Computed values

formula & symmetry & case & functional & remark & result & lab value \\
\hline
rock-salt ZrN & Fm-3m & - & LDA & - & elastic constant C$_{44}$ 122.6 GPa; Poisson's ratio (Voigt–Reuss–Hill average) 0.258; longitudinal sound velocity v$_{l}$ (polycrystalline) 8.173 km s⁻¹; transverse sound velocity v$_{t}$ of the polycrystalline aggregate 4.665 km s⁻¹; elastic Debye temperature θ$_{D}$ 681.3 K & C44 138 GPa (295 K, neutron scattering), Poisson's ratio 0.25, Debye temperature 515 K (B1, calorimetric, computed per mole of metal atoms, not per mole of all atoms, low-temperature specific heat) \\
CdS & R$\bar{3}$m & on the lattice of MnS & PBE & - & elastic constant C$_{44}$ 86.93 GPa; Poisson's ratio (Voigt–Reuss–Hill average) 0.360; longitudinal sound velocity v$_{l}$ (polycrystalline) 5.941 km s⁻¹; transverse sound velocity v$_{t}$ of the polycrystalline aggregate 2.779 km s⁻¹; elastic Debye temperature θ$_{D}$ 363.0 K & unstrained CdS (P63mc): longitudinal speed of sound 4.5 km/s (300 K), Debye temperature 219 K; unstrained CdS (hexagonal, P63mc): Poisson's ratio 0.38 (polycrystal, 293 K); unstrained CdS (hexagonal, class 6mm, P63mc): transverse speed of sound 1800 m/s, or 1.8 km/s (piezoelectrically stiffened shear mode v4D) \\
Ca3Ce3CdPb & R-3m & - & MACE-MPA-0 (machine-learned potential) & - & elastic constant C$_{44}$ 16.15 GPa; Poisson's ratio (Voigt–Reuss–Hill average) 0.243; longitudinal sound velocity v$_{l}$ (polycrystalline) 3.074 km s⁻¹; transverse sound velocity v$_{t}$ of the polycrystalline aggregate 1.791 km s⁻¹; elastic Debye temperature θ$_{D}$ 188.9 K & - \\
Ga3As2Sb & P3m1 & - & r2SCAN & - & elastic constant C$_{44}$ 36.73 GPa; Poisson's ratio (Voigt–Reuss–Hill average) 0.237; empirically estimated Vickers hardness 6.123 GPa; longitudinal sound velocity v$_{l}$ (polycrystalline) 4.683 km s⁻¹; transverse sound velocity v$_{t}$ of the polycrystalline aggregate 2.748 km s⁻¹; elastic Debye temperature θ$_{D}$ 311.1 K & - \\
LiAgPbN$_{2}$ & P$\bar{4}$m2 & - & PBE & - & elastic constant C$_{44}$ 16.63 GPa; Poisson's ratio (Voigt–Reuss–Hill average) 0.329; longitudinal sound velocity v$_{l}$ (polycrystalline) 3.775 km s⁻¹; transverse sound velocity v$_{t}$ of the polycrystalline aggregate 1.905 km s⁻¹; elastic Debye temperature θ$_{D}$ 253.0 K & - \\
Cd$_{2}$Mg$_{2}$S$_{3}$Te & P3m1 & - & PET-OMat-S (machine-learned potential) & - & elastic constant C$_{44}$ 14.93 GPa & - \\
In3GaN4 & P3m1 & - & GFN1-xTB (tight binding) & - & elastic constant C$_{44}$ 26.64 GPa; Poisson's ratio (Voigt–Reuss–Hill average) 0.326; empirically estimated Vickers hardness 4.858 GPa; longitudinal sound velocity v$_{l}$ (polycrystalline) 4.534 km s⁻¹; transverse sound velocity v$_{t}$ of the polycrystalline aggregate 2.306 km s⁻¹; elastic Debye temperature θ$_{D}$ 304.5 K & - \\
Ge$_{7}$C & P3m1 & - & PET-OMAD-S (machine-learned potential) & - & elastic constant C$_{44}$ 40.22 GPa & - \\
Cu$_{2}$CdZnO$_{4}$ & P4/mmm & - & SevenNet-l3i5 (machine-learned potential) & - & elastic constant C$_{44}$ 57.69 GPa; Poisson's ratio (Voigt–Reuss–Hill average) 0.364; longitudinal sound velocity v$_{l}$ (polycrystalline) 5.613 km s⁻¹; transverse sound velocity v$_{t}$ of the polycrystalline aggregate 2.595 km s⁻¹; elastic Debye temperature θ$_{D}$ 393.5 K & - \\
Al$_{2}$PSb & R3m & - & PET-OMat-S (machine-learned potential) & - & elastic constant C$_{44}$ 27.12 GPa & - \\
TiAgAl2 & R3m & - & PET-OMat-S (machine-learned potential) & - & elastic constant C$_{44}$ 33.86 GPa; Poisson's ratio (Voigt–Reuss–Hill average) 0.326; longitudinal sound velocity v$_{l}$ (polycrystalline) 5.215 km s⁻¹; transverse sound velocity v$_{t}$ of the polycrystalline aggregate 2.651 km s⁻¹; elastic Debye temperature θ$_{D}$ 345.1 K & - \\
Y$_{4}$Pd$_{4}$InBi & P4/m & - & PET-OMAD-S (machine-learned potential) & - & elastic constant C$_{44}$ 37.53 GPa & - \\
InScSe$_{3}$ & P6$_{3}$/mmc & - & PW91 & - & elastic constant C$_{44}$ 21.00 GPa; Poisson's ratio (Voigt–Reuss–Hill average) 0.386 & - \\
Fe$_{2}$SnPb & P$\bar{6}$m2 & - & MACE-MPA-0 (machine-learned potential) & - & elastic constant C$_{44}$ 43.95 GPa & - \\
Ag$_{2}$In$_{3}$ & P$\bar{3}$m1 & - & PET-OMat-S (machine-learned potential) & - & elastic constant C$_{44}$ 6.19 GPa & - \\
δ-WN & P$\bar{6}$m2 & - & CHGNet 0.3.0 (machine-learned potential) & - & elastic constant C$_{44}$ 69.79 GPa; Poisson's ratio (Voigt–Reuss–Hill average) 0.401; longitudinal sound velocity v$_{l}$ (polycrystalline) 5.254 km s⁻¹; transverse sound velocity v$_{t}$ of the polycrystalline aggregate 2.138 km s⁻¹; elastic Debye temperature θ$_{D}$ 330.1 K & - \\
Ta$_{3}$W$_{4}$ & R3 & - & EAM (force field) & - & elastic constant C$_{44}$ 102.5 GPa; Poisson's ratio (Voigt–Reuss–Hill average) 0.309; longitudinal sound velocity v$_{l}$ (polycrystalline) 4.707 km s⁻¹; transverse sound velocity v$_{t}$ of the polycrystalline aggregate 2.473 km s⁻¹; elastic Debye temperature θ$_{D}$ 322.4 K & - \\
MoCo$_{2}$Al & P4/mmm & on the lattice of TiCo2Al & PBEsol & - & elastic constant C$_{44}$ 113.0 GPa; largest local magnetic moment (spin contribution) 1.115 μ_B & - \\
In$_{2}$PSb & P$\bar{4}$m2 & - & r2SCAN & - & elastic constant C$_{44}$ 33.28 GPa; Poisson's ratio (Voigt–Reuss–Hill average) 0.287; empirically estimated Vickers hardness 3.992 GPa; longitudinal sound velocity v$_{l}$ (polycrystalline) 4.107 km s⁻¹; transverse sound velocity v$_{t}$ of the polycrystalline aggregate 2.244 km s⁻¹; elastic Debye temperature θ$_{D}$ 239.1 K & - \\
Hf$_{4}$ZrC$_{4}$N & R3m & - & MACE-MPA-0 (machine-learned potential) & - & elastic constant C$_{44}$ 197.9 GPa; Poisson's ratio (Voigt–Reuss–Hill average) 0.218; longitudinal sound velocity v$_{l}$ (polycrystalline) 6.831 km s⁻¹; transverse sound velocity v$_{t}$ of the polycrystalline aggregate 4.101 km s⁻¹; elastic Debye temperature θ$_{D}$ 582.3 K & - \\
Mg$_{2}$MoP$_{2}$F & P$\bar{6}$m2 & - & PET-MAD-S 1.6 (machine-learned potential) & - & elastic constant C$_{44}$ 18.59 GPa & - \\
InAlAsSb & P3m1 & on the lattice of InAlPSb & PET-MAD-S 1.6 (machine-learned potential) & - & elastic constant C$_{44}$ 20.29 GPa; Poisson's ratio (Voigt–Reuss–Hill average) 0.327; longitudinal sound velocity v$_{l}$ (polycrystalline) 4.429 km s⁻¹; transverse sound velocity v$_{t}$ of the polycrystalline aggregate 2.247 km s⁻¹; elastic Debye temperature θ$_{D}$ 248.5 K & - \\
PbSi$_{5}$C$_{5}$Sn & P3m1 & - & MACE-MPA-0 (machine-learned potential) & - & elastic constant C$_{44}$ 9.84 GPa; Poisson's ratio (Voigt–Reuss–Hill average) 0.319 & - \\
Au$_{4}$NiAgSn$_{6}$ & P3m1 & - & PET-OMat-S (machine-learned potential) & - & elastic constant C$_{44}$ 26.02 GPa; Poisson's ratio (Voigt–Reuss–Hill average) 0.369; longitudinal sound velocity v$_{l}$ (polycrystalline) 3.085 km s⁻¹; transverse sound velocity v$_{t}$ of the polycrystalline aggregate 1.405 km s⁻¹; elastic Debye temperature θ$_{D}$ 166.5 K & - \\
TaWMoRu & F$\bar{4}$3m & - & PBEsol & - & elastic constant C$_{44}$ 120.0 GPa; Poisson's ratio (Voigt–Reuss–Hill average) 0.314; longitudinal sound velocity v$_{l}$ (polycrystalline) 5.453 km s⁻¹; transverse sound velocity v$_{t}$ of the polycrystalline aggregate 2.841 km s⁻¹; elastic Debye temperature θ$_{D}$ 380.1 K & - \\
AlGaN$_{2}$ & P4/mmm & - & SevenNet-l3i5 (machine-learned potential) & - & elastic constant C$_{44}$ 205.4 GPa; Poisson's ratio (Voigt–Reuss–Hill average) 0.288; longitudinal sound velocity v$_{l}$ (polycrystalline) 8.494 km s⁻¹; transverse sound velocity v$_{t}$ of the polycrystalline aggregate 4.636 km s⁻¹; elastic Debye temperature θ$_{D}$ 736.8 K & - \\
FeAg & P4/mmm & on the lattice of FePt & EAM (force field) & - & elastic constant C$_{44}$ 104.9 GPa & - \\
MoSiC2 & P3m1 & - & PET-OMat-S (machine-learned potential) & - & elastic constant C$_{44}$ 49.16 GPa & - \\
ScInN$_{2}$ & P3m1 & - & PET-MAD-S 1.6 (machine-learned potential) & - & elastic constant C$_{44}$ 53.79 GPa; Poisson's ratio (Voigt–Reuss–Hill average) 0.340; longitudinal sound velocity v$_{l}$ (polycrystalline) 6.131 km s⁻¹; transverse sound velocity v$_{t}$ of the polycrystalline aggregate 3.017 km s⁻¹; elastic Debye temperature θ$_{D}$ 409.2 K & - \\
ScPS4 & I-4 & - & r2SCAN & doubtful: it relaxed to a cell whose proportions differ from the given one's by over 8% & elastic constant C$_{44}$ 10.32 GPa & - \\
TiNi2Al & Fm-3m & - & PBEsol & - & elastic constant C$_{44}$ 105.0 GPa; Poisson's ratio (Voigt–Reuss–Hill average) 0.324; longitudinal sound velocity v$_{l}$ (polycrystalline) 6.529 km s⁻¹; transverse sound velocity v$_{t}$ of the polycrystalline aggregate 3.332 km s⁻¹; elastic Debye temperature θ$_{D}$ 480.5 K & Debye temperature 411 K (Heusler) \\
La$_{2}$Pb & P6$_{3}$/mmc & - & PET-OMat-S (machine-learned potential) & - & elastic constant C$_{44}$ 20.75 GPa & - \\